Computed values

DFT (LDA) run on wurtzite ZnO (remark: without LO-TO splitting) finished: highest-frequency Γ mode without LO–TO splitting = 558 cm-1; vs observed: highest zone-centre phonon 552 cm⁻¹ (the silent B1 mode, at 10 K, by inelastic neutron scattering, on a single crystal)
DFT-PBEsol run on HfZrRuZn (I4/mmm, no. 139), cell parameters taken from HfNbRuZn (remark: without LO-TO splitting) finished: highest-frequency Γ mode without LO–TO splitting = 250 cm-1
DFT-PBEsol run on PbN3Cl (P21/m, no. 11), uniaxial strain ∥ [001]: +2.4% (remark: without LO-TO splitting) finished: highest-frequency Γ mode without LO–TO splitting = 2082 cm-1
DFT-HSE06 run on CuHf2Sb3 (P-4m2) (remark: without LO-TO splitting) finished: highest-frequency Γ mode without LO–TO splitting = 176 cm-1
PET-OMat-S (machine-learned potential) run on Y4AsP2Se (P2/m, no. 10) (remark: without LO-TO splitting) finished: highest-frequency Γ mode without LO–TO splitting = 294 cm-1
DFT-r2SCAN run on Ca2HgGe (Fm-3m) (remark: without LO-TO splitting) finished: highest-frequency Γ mode without LO–TO splitting = 183 cm-1
DFT-r2SCAN run on La2Rh4FeNiB2 (I4/mmm, no. 139) (remark: without LO-TO splitting) finished: highest-frequency Γ mode without LO–TO splitting = 587 cm-1
DFT (LDA) run on B2 PdCu, at 8 GPa (remark: without LO-TO splitting) finished: highest-frequency Γ mode without LO–TO splitting = 248 cm-1
SevenNet-0 (machine-learned potential) run on NbAsS (Immm, no. 71), uniaxial [001] strain of +3%, laterally clamped (remark: without LO-TO splitting) finished: highest-frequency Γ mode without LO–TO splitting = 284 cm-1
DFT-r2SCAN run on MgGeP2 (P-4m2, no. 115) (remark: without LO-TO splitting) finished: highest-frequency Γ mode without LO–TO splitting = 392 cm-1
MACE-MPA-0 (machine-learned potential) run on Hf2PtPd (Cmmm, no. 65) (remark: without LO-TO splitting) finished: highest-frequency Γ mode without LO–TO splitting = 130 cm-1
DFT-r2SCAN run on Al3Rh2 (P-3m1, no. 164) (remark: without LO-TO splitting) finished: highest-frequency Γ mode without LO–TO splitting = 348 cm-1